First-principles data

We ran DFT (r2SCAN) on NaHg2IO6 (space group R-3) and found that its density-of-states mass of conduction electrons is 0.31 m0, its effective DOS N_c (T = 300 K) is 4.3e+18 cm⁻³, its energy distance from the lowest conduction band to the next is 2.31 eV, its m_h* is 2.5 m0, its m_h* (DOS) is 3.9 m0 and its valence-band effective DOS at 300 K is 2e+20 cm⁻³.
We ran r2SCAN with spin–orbit coupling on C5H9Cl2N3 (space group P21/c) and found that its spin splitting of the valence band is 0.00 meV, its k-linear spin-splitting coefficient of the valence band is 0.00 eV Å, its spin splitting Δ_CB is 0.00 meV and its spin-splitting parameter α of the conduction band is 0.00 eV Å.
We ran DFT (r2SCAN) on HfNb2Fe9 (space group R-3m) and found that its shortest Fe–Fe bond length is 2.40 Å, its nearest-neighbour Nb–Fe distance is 2.80 Å and its nearest-neighbour Hf–Fe distance is 2.82 Å.
When Sc3Zr2Zn3 (space group Immm) is calculated with DFT (r2SCAN), the electric field gradient V_zz at Zr is 9.08 ×10²¹ V/m², the EFG asymmetry (Zr) is 0.29, the size of the Zr NMR quadrupolar coupling C_Q is 38.6 MHz and the highest-frequency Zr NQR line is 11.4 MHz.
When PaRu2Au (space group P4/mmm) is calculated with DFT (r2SCAN), the abs(m_spin) on Ru (SOC) is 0.28 μB and the total spin moment (SOC included) is 0.48 μB per formula unit.
When Cs2GeF4 (space group P21/m) is calculated with r2SCAN shifted to the HSE06 gap, the refractive index in the long-wavelength limit is 1.45, the high-frequency dielectric constant ε_∞ is 2.10, the index of refraction at 589 nm is 1.46, the Δn (long-wavelength limit) is 0.017, the birefringence at 589 nm is 0.020 and the V_d is 42.
We ran r2SCAN+rVV10 on HgAlTeBr (space group P3m1) and found that its splitting of the top two valence bands is 1.07 eV.
When BaZrI6 (space group C2/m) is calculated with r2SCAN+rVV10, the Ba 5p electron count per atom (filled states) is 6.0, the occupied Ba 5p band center relative to the valence band maximum is -12.70 eV, the Zr 4d electron count per atom (filled states) is 2.6, the I 5p electron count per atom (filled states) is 5.4 and the occupied I 5p band center relative to the valence band maximum is -1.51 eV.
When KAgTiBr6 (space group P-31c) is calculated with r2SCAN+rVV10, the size of the Br NMR quadrupolar coupling C_Q is 136 MHz and the highest-frequency Br NQR line is 69.4 MHz.
When ZrNiRhIr (space group Pmmm) is calculated with DFT (r2SCAN), the mean Bader effective charge Q_B of Zr is 1.75 e, the mean Bader effective charge Q_B of Ni is -0.13 e, the mean Bader effective charge Q_B of Rh is -0.62 e and the mean Bader effective charge Q_B of Ir is -1.00 e.
When SrRuSn2 (space group P21/m) is calculated with DFT (r2SCAN), the formation energy from the elements is -0.41 eV/atom.
We ran DFT (r2SCAN) on V2AsN (space group P63/mmc) and found that its size of the As NMR quadrupolar coupling C_Q is 94.5 MHz, its highest-frequency As NQR line is 47.3 MHz and its electric field gradient V_zz at N is -0.01 ×10²¹ V/m².
We ran r2SCAN shifted to the HSE06 gap on NaLuMo2O8 (space group I-4) and found that its refractive index in the long-wavelength limit is 2.13, its high-frequency dielectric constant ε_∞ is 4.53, its index of refraction at 589 nm is 2.19, its Δn (long-wavelength limit) is 0.080, its birefringence at 589 nm is 0.087 and its V_d is 27.
When Rh5Cu2GaB2 (space group P4/mbm) is calculated with DFT (r2SCAN), the electric field gradient V_zz at Cu is -0.75 ×10²¹ V/m², the EFG asymmetry (Cu) is 0.41, the size of the Cu NMR quadrupolar coupling C_Q is 3.99 MHz, the highest-frequency Cu NQR line is 2.05 MHz, the electric field gradient V_zz at Ga is 2.22 ×10²¹ V/m² and the EFG asymmetry (Ga) is 0.00.
We ran DFT (r2SCAN) on Li3Pu2TiS6 (space group C2/m) and found that its net spin moment is 0.92 μ_B/atom.
When K3PtH5 (space group P4/mbm) is calculated with DFT (r2SCAN), the hydrostatic pressure coefficient of the energy gap is -24.7 meV/GPa, the calculated bandgap volume deformation potential α_V is 0.48 eV, the calculated hydrostatic deformation potential of the lowest direct gap (dE/d ln V) is -0.52 eV and the B is 19.5 GPa.
When C22H18CoN2O10 (space group P-1) is calculated with r2SCAN+rVV10, the B/G is 2.73, the v_l is 5.14 km/s, the sound velocity v_T (shear mode) is 2.55 km/s, the average sound velocity is 2.86 km/s, the Debye temperature T_D is 411 K and the κ_L,min is 1.3 W/m·K.
When Ti2MoC3 (space group Pnma) is calculated with DFT (r2SCAN), the ρλ along the worst axis is 42.5 ×10⁻¹⁶ Ω m².
When Ca3Cu2 (space group Cmc21) is calculated with r2SCAN+rVV10, the plasma energy ħω_p is 3.47 eV, the Fermi-surface rms average of v_F is 4.46 ×10⁵ m/s, the electrical resistivity times electron MFP is 19.7 ×10⁻¹⁶ Ω m², the min. plasma freq. is 3.12 eV, the ω_p,max is 3.66 eV and the ρ_0λ along the best axis is 17.5 ×10⁻¹⁶ Ω m².
We ran DFT (r2SCAN) on Ba3InSi (space group C2/m) and found that its m(In) is 0.12 μB.
We ran r2SCAN+rVV10 on Na3BiO(OH)4·2H2O (space group P-1) and found that its nearest-neighbour O–H distance is 0.97 Å, its nearest-neighbour Bi–O distance is 2.08 Å and its nearest-neighbour Na–O distance is 2.27 Å.
When MnC6O6N2H6S2F6 (space group P-1) is calculated with r2SCAN+U+rVV10, the volume is 11.7 A^3/atom. In the lab, it shows a volume of 12.84 Å³/atom (110 K, diffraction).
We ran DFT (r2SCAN) on Ca3Pt7Si4 (space group C2/m) and found that its volume-normalized absorption cross section of a small nanosphere in water (400–700 nm) is 16 μm²/μm³ and its volume-normalized absorption cross section of a small nanosphere in water (700–1350 nm) is 5.4 μm²/μm³.
We ran DFT (r2SCAN) on TaRhCu (space group Imm2) and found that its N(E_F) is 0.58 per eV per atom.